First-principles data

MgAl₂TeSe₃ (space group P1, triclinic) was studied in HSE06, where its theoretical energy band gap equals 3.16 eV.
Be₂Sb₂O₇ (space group P1̄, triclinic) was studied in r²SCAN, where its shear modulus equals 84 GPa and its Young's modulus (Y) equals 215 GPa.
SbAs (space group Pbam) was studied in r2SCAN+rVV10, where its average volume per atom equals 27.5 Å3/atom. Experiment gives SbAs (R-3m) a volume of 25.35 Å³/atom (diffraction).
A (010)-oriented surface of W₂Tc₂H₃ (space group Pbam, orthorhombic) was studied in r²SCAN, where its surface energy γ equals 2.14 J m-2.
Within revTPSS, YMgCu4 (space group F-43m) is found to have a formation enthalpy of -0.20 eV per atom.
Within r²SCAN, the (110) surface of MoCo (space group P4/mmm) is found to have a work function Φ of 4.39 eV.
Within r²SCAN, a (112̄0)-oriented surface of caesium acetylide (space group P6̄2m, hexagonal) is found to have a surface energy γ of 0.22 J m-2.
Within r2SCAN+rVV10, TiIr2O7 (space group P21/c) is found to have a magnetic moment of 0.00 μB/atom.
Within r2SCAN+rVV10, Zr(CN2)2 (space group P4/nbm) is found to have a theoretical direct gap Eg^dir of 2.65 eV.
Within r2SCAN+rVV10, Cu₂SnPS₄F (space group P2₁, monoclinic) is found to have a theoretical energy band gap of 1.56 eV.
A (201̄)-oriented surface of Ba₈Mn₈O₂₁ (space group C2, monoclinic) was studied in r²SCAN, where its surface energy γ equals 1.08 J m-2.
Within r2SCAN+U, Al₂RuVO₆ (space group P1̄, triclinic) (remark: the magnetic order is undecided) is found to have a magnetic moment of 0.00 μB/atom.
Within r2SCAN+rVV10, NdFeTe₃ (space group P4/nmm, tetragonal) is found to have an average volume per atom of 28.8 Å3/atom.
Na2Cd3S6 (space group P-4m2) was studied in r2SCAN+rVV10, where its volumetric mass density equals 3.56 g cm⁻³, its decomposition energy (negative if stable) equals 135 meV/atom and its cohesive energy Ec equals 2.92 eV per atom.
Within r²SCAN, a (011)-oriented surface of MoMn₄Fe₃ (space group Fmmm, orthorhombic) is found to have a surface energy γ of 2.12 J m-2.
Within r2SCAN+U, Cu₃WO₅ (space group Cm, monoclinic) is found to have a volumetric mass density of 6.55 g cm⁻³, a decomposition energy (negative if stable) of 47 meV/atom and a density of states at the Fermi level of 0.07 per eV per atom.
Within r²SCAN, Zr₂Re₃Zn (space group R3̄m, rhombohedral) is found to have a magnetic moment of 0.00 μB/atom.
The (210) surface of W4Si (space group I4/m) was studied in r²SCAN, where its surface energy γ equals 3.00 J m-2.
Within r²SCAN, Li₃NbO₃ (space group C2/m, monoclinic) is found to have a volumetric mass density of 4.01 g cm⁻³, a decomposition energy (negative if stable) of 237 meV/atom and a cohesive energy Ec of 4.91 eV per atom.
Within r²SCAN, CaReSiO5 (space group C2/c) is found to have a formation enthalpy of -2.59 eV per atom.
BaSr₂Fe₄Ru₂Ge₆ (space group I4/mmm, tetragonal) (double counting: fixed, bands: r2scan, kelvin: 600) was studied in r2SCAN+DMFT at 600 K with a fixed double counting, paramagnetic, where its theoretical paramagnetic-phase band gap from dynamical mean-field theory equals 0.0 eV, its maximum persistent local moment μ_loc (one Cartesian component, paramagnetic DMFT) equals 1.23 μB and its largest single-axis instantaneous local moment from dynamical mean-field theory equals 2.11 μB.
Hf₂Co₂H (space group Cmce, orthorhombic) was studied in GGA-PBEsol, where its theoretical energy band gap equals 0.00 eV.
Within r²SCAN, a (312)-oriented surface of CuAl2-type iron digermanide is found to have a work function Φ of 4.41 eV.
Within r2SCAN+U, CaY₂Ti₂O₇ (space group Cm, monoclinic) is found to have a shear modulus of 60 GPa and a Young's modulus (Y) of 161 GPa.